Calculations on a (110)-oriented surface of NbSnTiV in No. 216 (6.8 Å film) with DFT-PBEsol yield a workfunction of 4.42 eV.

With DFT (r2SCAN), we obtain for neutral interstitial H in HfN3Ti2 in No. 2 (24-atom cell, from the pure elements) a defect formation energy of 2.04 eV.

With DFT (LDA), we obtain for In3Mg8 in No. 12 a calculated Eg of 0.00 eV.

Calculations on a neutral Ga monovacancy (next to 4 Sb) in As3Ga3In2Sb2 in No. 119 (30-atom cell, from the pure elements) with PET-MAD-S 1.6 (machine-learned potential) yield a defect formation energy of 2.62 eV.

Calculations on a (11-20)-oriented surface of Br6KNaTe in No. 149 (11.0 Å film) with DFT-PBEsol yield an electron affinity of 5.08 eV.

With DFT (r2SCAN), we obtain for the (001) surface of CuZrF6 in C2/m (12.4 Å film) an average nearest-neighbour interatomic distance of 1.927 Å, a vertical distance between the film's topmost and bottommost nuclei of 12.10 Å and a shortest interatomic contact of 1.895 Å.

With DFT (LDA), we obtain for Ga replacing Si in CoPdSi in No. 129 (1 in 8) (remark: doubtful: it includes the strain energy of another functional's geometry) an energy of substitution of 1.57 eV.

With hybrid DFT (HSE06), we obtain for Ag4CdHgS4Se4Sn2 in No. 1 an average nearest-neighbor distance around Hg (CN = 4) of 2.640 Å.

With DFT (r2SCAN), we obtain for a (001)-oriented surface of Br4HgTl2 in No. 12 (14.8 Å film) a calculated direct gap Eg,dir of 2.483 eV.

Calculations on a neutral Nb monovacancy (site 2 of 3) in C3Nb5Zr2 in No. 166 (40-atom cell, from the pure elements) with r2SCAN+D3(BJ)-ATM yield a defect formation energy of 3.43 eV.

Calculations on a neutral Ag-on-Al antisite in Ag5AlAu2 in No. 55 (32-atom cell, from the pure elements) with DFT (r2SCAN) (remark: doubtful) yield a defect formation energy of 0.35 eV.

Calculations on the (010) surface of Mo2Si3C5 in Imm2 (22.9 Å film) with PET-MAD-S 1.6 (machine-learned potential) yield a surface formation energy of 1.76 J/m².

With DFT-PBEsol, we obtain for a (10-10)-oriented surface of NiAs-type niobium(II) sulfide (11.3 Å film) an electronic density of states near the Fermi level (within about 0.2 eV) of 0.635 states/eV per atom.

With DFT (r2SCAN), we obtain for a neutral O monovacancy in Bi2IO4Pr in No. 123 (32-atom cell) an electronic density of states near the Fermi level (within about 0.4 eV) of 0.290 states/eV per atom, a spin polarisation of the electronic states near the Fermi level of 91.27 %, a total spin moment ms of the cell of 7.974 μB and a largest on-site spin moment of 1.821 μB.

With DFT-PBEsol, we obtain for a (11-20)-oriented surface of BiCsGaH in No. 156 (9.1 Å film) an IP of 3.76 eV.

Calculations on Ca2CoO3 in No. 71 with hybrid DFT (HSE06) (remark: doubtful) yield a calculated Eg of 2.42 eV.

With HSE12, we obtain for Hf substituting for Bi in rhombohedral BiFeO3 in R3c (1 in 6) (remark: doubtful: the run may have ended in a false, metastable or unconverged electronic or spin state) a calculated max. energy gap near EF of 1.132 eV, a calculated E_LUMO − E_HOMO of 0.813 eV and a largest on-site spin moment of 4.204 μB.

With GAM, we obtain for Co4GaV3 in No. 69 a magnetic moment of 0.74 Bohr magnetons per atom.

With BLYP, we obtain for a (010)-oriented surface of Pb2S3Sn in No. 59 (18.6 Å film) an IP of 4.07 eV.

With MACE-MPA-0 (machine-learned potential), we obtain for Al5Cu2 in No. 139 a V/N of 14.9 A^3/atom.

Calculations on a (110) film of MgZr2Pt (about 12 Å thick, with In for the outermost Mg) with DFT-PBEsol yield an electronic density of states near the Fermi level (within about 0.2 eV) of 0.751 states/eV per atom.

With DFT (r2SCAN), we obtain for a (11-20)-oriented surface of AuPSr in No. 187 (10.6 Å film) an average nearest-neighbour interatomic distance of 2.654 Å, a vertical distance between the film's topmost and bottommost nuclei of 8.771 Å and a shortest interatomic contact of 2.385 Å.

With PET-OMAD-S (machine-learned potential), we obtain for a (001)-oriented surface of AgAl3 in No. 129 (15.8 Å film) a surface formation energy of 1.15 J/m².

With DFT (r2SCAN), we obtain for neutral interstitial O in AuBaSn in No. 44 (24-atom cell) an electronic density of states near the Fermi level (within about 0.4 eV) of 0.281 states/eV per atom.

Calculations on a (010)-oriented surface of Ge2Ni2Pd in No. 6 (5.5 Å film) with r2SCAN+rVV10 yield a calculated Eg of 0.00 eV.

With PBEsol+DMFT, we obtain for Ir replacing Ru in Ni7Ru in No. 225 (1 in 4) a largest local d moment surviving at long times in the paramagnet of 0.460 μB and a largest instantaneous d-shell magnetic moment of 1.566 μB.

Calculations on Cd substituting for Al (5-fold site) in BaZnAl3 in I4mm (1 in 15) with hybrid DFT (HSE06) yield an electronic density of states near the Fermi level (within about 0.4 eV) of 0.324 states/eV per atom.

Calculations on a (010)-oriented surface of Br2CsFSn in No. 11 (10.9 Å film) with r2SCAN+D3(BJ)+SOC yield an electron affinity of 2.56 eV.

With DFT (r2SCAN), we obtain for Ni4Cu3Zn in I4/mmm (remark: doubtful) an electronic density of states near the Fermi level (within about 0.2 eV) of 1.199 states/eV per atom.

With DFT (r2SCAN), we obtain for Pt2SeTe3 in No. 26 an electronic density of states near the Fermi level (within about 0.4 eV) of 0.356 states/eV per atom.

In experiments on CuWO4 (P-1), the optical gap is 2.3 eV (from a fit that assumes an indirect gap, at room temperature, by optical absorption, on a single crystal). Calculations on a (100)-oriented surface of triclinic cupric tungstate in No. 2 (4.6 Å film) with hybrid DFT (HSE06) (remark: not the ground state) yield a calculated Eg of 2.23 eV.

Calculations on Mn4NbTi3 in No. 47 with DFT-PBEsol yield a lattice parameter a of 2.967 Å, a b-axis lattice constant of 4.192 Å and a cell parameter along the c axis of 8.360 Å.